Crystal, Symmetry, Theory, Result, observed
orthorhombic K2MoTe2, Cmce, r2SCAN, density 4.08 g/cm^3; signed distance to the hull of all other phases (positive above) 155 meV/atom; cohesive energy (E_coh) 3.12 eV/atom, -
BaBeGeO4, P63, r2SCAN, density 4.85 g/cm^3; signed distance to the hull of all other phases (positive above) 1 meV/atom; cohesive energy (E_coh) 5.62 eV/atom, -
tetragonal Al7Cu4GaNi4, P4mm, r2SCAN, density 6.31 g/cm^3; signed distance to the hull of all other phases (positive above) 34 meV/atom; cohesive energy (E_coh) 4.32 eV/atom; DOS at E_F 0.22 per eV per atom, -
rhombohedral NaO12P3Sn2, R-3, r2SCAN+rVV10, density 3.89 g/cm^3; signed distance to the hull of all other phases (positive above) -30 meV/atom; cohesive energy (E_coh) 5.25 eV/atom, -
orthorhombic AlHo2Ni2, Immm, r2SCAN, density 8.67 g/cm^3; signed distance to the hull of all other phases (positive above) -10 meV/atom; DOS at E_F 0.55 per eV per atom, -
tetragonal BaPbTe2, I41/amd, r2SCAN+rVV10, density 6.41 g/cm^3; signed distance to the hull of all other phases (positive above) 41 meV/atom; cohesive energy (E_coh) 3.84 eV/atom, -
rhodium sesquioxide(II), -, r2SCAN, density 8.31 g/cm^3; signed distance to the hull of all other phases (positive above) -33 meV/atom; cohesive energy (E_coh) 4.77 eV/atom, "density 8.36 g/cm³ (II, orthorhombic Pbna, 298 K, X-ray density)"
cubic IrKO6SrTa, F-43m, r2SCAN, density 7.95 g/cm^3; signed distance to the hull of all other phases (positive above) 28 meV/atom; cohesive energy (E_coh) 5.86 eV/atom; DOS at E_F 0.29 per eV per atom, -
hexagonal LiSiSm, P-62m, vdW-DF-cx, density 4.95 g/cm^3; signed distance to the hull of all other phases (positive above) -15 meV/atom; DOS at E_F 0.07 per eV per atom, -
monoclinic As4CoO32Pr8V3, Cm, r2SCAN, density 5.08 g/cm^3; signed distance to the hull of all other phases (positive above) 23 meV/atom, -
SmThGe2, Cmcm, r2SCAN, density 8.29 g/cm^3; signed distance to the hull of all other phases (positive above) 21 meV/atom; DOS at E_F 0.40 per eV per atom, -
tetragonal Al13Hf2NaSiTa2, P4/nmm, PBEsol, density 5.86 g/cm^3; signed distance to the hull of all other phases (positive above) 13 meV/atom; DOS at E_F 0.20 per eV per atom, -
cubic FeN (iron mononitride), F-43m, r2SCAN, density 5.31 g/cm^3; signed distance to the hull of all other phases (positive above) -114 meV/atom; cohesive energy (E_coh) 4.88 eV/atom, -
tetragonal AlGaGeRu2, I41/amd, r2SCAN-L, density 8.84 g/cm^3; DOS at E_F 0.14 per eV per atom, -
orthorhombic Pd3Se, Cmcm, HSE06, density 10.02 g/cm^3; signed distance to the hull of all other phases (positive above) 14 meV/atom, -
trigonal BaBi2O6, P-31m, r2SCAN+rVV10, density 6.96 g/cm^3; signed distance to the hull of all other phases (positive above) 8 meV/atom; cohesive energy (E_coh) 4.23 eV/atom, -
tetragonal AcRhSi3, P4/nmm, r2SCAN, density 7.30 g/cm^3; cohesive energy (E_coh) 5.25 eV/atom; DOS at E_F 0.477 per eV per atom, -
InSn3, I-42d, r2SCAN+rVV10, density 7.14 g/cm^3; signed distance to the hull of all other phases (positive above) 94 meV/atom; cohesive energy (E_coh) 3.13 eV/atom; DOS at E_F 0.49 per eV per atom, -
InIr2O6, Cmmm, SCAN, density 9.67 g/cm^3; DOS at E_F 0.24 per eV per atom, -
wurtzite boron phosphide, P63mc, r2SCAN, density 2.97 g/cm^3; signed distance to the hull of all other phases (positive above) 14 meV/atom; cohesive energy (E_coh) 5.26 eV/atom, "BP (F-43m): density 2.9 g/cm³, cohesive energy 5.14 eV per atom (with the zero-point energy taken out)"
monoclinic Fe5Li3O8, P21/m, r2SCAN+U, density 4.69 g/cm^3; signed distance to the hull of all other phases (positive above) 26 meV/atom, -
triclinic Cs4S7Sb4Te, P-1, r2SCAN+rVV10, density 4.25 g/cm^3; signed distance to the hull of all other phases (positive above) 13 meV/atom; cohesive energy (E_coh) 3.25 eV/atom, -
Cu2RuO5, I4mm, r2SCAN+U+rVV10, density 4.01 g/cm^3; signed distance to the hull of all other phases (positive above) 142 meV/atom, -
kesterite Cu2ZnGeS4, I-4, r2SCAN, density 4.41 g/cm^3; signed distance to the hull of all other phases (positive above) -6 meV/atom; cohesive energy (E_coh) 3.69 eV/atom, "Cu2ZnGeS4 (orthorhombic, Pmn21): density 4.35 g/cm³"